Computed values

## Ti7NbN8 (space group C2/m), [100] axis strained uniaxially by -2%
PBEsol results
V/N: 9 Å3/atom

## ordered W0.75Mo0.25O3 (space group P4/mmm), +1% biaxial strain parallel to (110)
LDA results
V/N: 14 Å3/atom

## ordered W0.875Mo0.125 (space group P-4m2)
EAM (force field) results
V/N: 17 Å3/atom

## Ag3Zn (space group Pm-3m)
PBEsol results
V/N: 16 Å3/atom

## MgZn2O3 (space group P-3m1), +1.5% biaxial strain in the (0001) plane
rigid-ion Morse (force field) results
V/N: 9 Å3/atom

## Re3Fe3Pt2 (space group Amm2), [001] axis strained uniaxially by -1.5%
PBEsol results
V/N: 13 Å3/atom

## vacancy-ordered double perovskite Rb2TiCl6 (space group Fm-3m)
SevenNet-0 (machine-learned potential) results
V/N: 30 Å3/atom
lab value: volume = 27.13 Å³/atom (diffraction)

## BiRuFe2O6 (space group R3), +1% biaxial strain in the (0001) plane
MACE-MPA-0 (machine-learned potential) results
V/N: 12 Å3/atom

## CuHfTiP3 (space group Pmm2)
PBEsol results
V/N: 15 Å3/atom

## Hg2PCl (space group R3m)
PBE results
V/N: 30 Å3/atom

## ordered Hf0.75Ti0.25O2 (space group Immm)
PET-OMAD-S (machine-learned potential) results
V/N: 12 Å3/atom

## BaSrHfSnO6 (space group F-43m)
MACE-MPA-0 (machine-learned potential) results
V/N: 14 Å3/atom

## ordered In0.5Ga0.5As0.25Sb0.75 (space group Cm), +1.5% biaxial strain parallel to (001)
r2SCAN results
V/N: 31 Å3/atom

## Ti2NbCo8Cu (space group Pmm2), +2% biaxial strain parallel to (001)
r2SCAN results
V/N: 12 Å3/atom

## Fe (space group I4/mmm)
LDA results
remark: doubtful
V/N: 10 Å3/atom
lab value: Fe (Im-3m): volume = 11.78 Å³/atom (diffraction)

## L10 NiFe
r2SCAN results
V/N: 11 Å3/atom
lab value: volume = 11.49 Å³/atom (diffraction)